Computed values

BaSi2 (P4332), +2% biaxial strain in the (111) plane, other dimensions held by DFT (LDA) -> computed band gap 0.00 eV [experiment: unstrained BaSi2 (Pnma): band gap 1.24 eV (diffuse reflectance)]
Ti4HfRu (No. 123) by DFT (LDA) -> density of states within about 0.2 eV of the Fermi energy 1.125 states/eV per atom